Simulation summary

According to DFT-r2SCAN, trigonal Ge1 Hf1 O8 Si2 (space group No. 156) has a volume per atom of 20.7 A^3/atom.

According to DFT-PBE, cubic Ag1 Li2 Sb1 (space group No. 216) has a volume per atom of 18.4 A^3/atom. In experiments on it, the volume is 17.83 Å³/atom (diffraction).

According to DFT-PBEsol, trigonal Hf3 Nb2 (space group No. 156) has a volume per atom of 20.1 A^3/atom.

At the DFT-r2SCAN level, Cd4SeTe3 (space group Cm) shows a volume per atom of 33.6 A^3/atom.

At the DFT-PBE level, tetragonal Fe1 N1 O2 Sr1 (space group No. 123) (+1% biaxial strain parallel to (001)) shows a volume per atom of 11.7 A^3/atom.

At the DFT-PBEsol level, tetragonal Mn3 O1 Pt1 (space group No. 115) (+0.8% [110] uniaxial strain) shows a volume per atom of 11.9 A^3/atom.

According to r2SCAN+D4, ZnSCl (space group P21/m) has a volume per atom of 18.8 A^3/atom.

According to DFT-PBEsol, trigonal C2 Hf1 Si1 (space group No. 156) has a volume per atom of 13.0 A^3/atom.

At the DFT-PBEsol level, rhombohedral C1 N1 Na1 O1 (space group No. 160) shows a volume per atom of 14.2 A^3/atom. In the lab, it shows a volume of 13.93 Å³/atom (diffraction).

According to DFT-PBEsol, FeCoNi (space group Pmm2) has a volume per atom of 10.7 A^3/atom.

According to DFT-PBEsol, Ge2Sb2SeTe4 (space group Cm) has a volume per atom of 28.9 A^3/atom.

At the MACE-MPA-0 (machine-learned potential) level, tetragonal Ge2 Pb1 Si1 (space group No. 115) shows a volume per atom of 26.3 A^3/atom.

At the DFT-r2SCAN level, rhombohedral Al1 In1 O3 (space group No. 161) shows a volume per atom of 10.2 A^3/atom.

At the PET-OMat-S (machine-learned potential) level, monoclinic Ga6 N8 Si1 Zn1 (space group No. 6) (pressure: 6 GPa) shows a volume per atom of 11.1 A^3/atom.

According to DFT-PBEsol, tetragonal Si1 Sn1 (space group No. 119) (pressure: 2 GPa) has a volume per atom of 20.4 A^3/atom.

According to DFT-PBEsol, hawleyite (CdS) (-0.75% biaxial strain parallel to (110)) has a volume per atom of 24.6 A^3/atom. In the lab, unstrained CdS (F-43m) shows a volume of 24.81 Å³/atom (diffraction).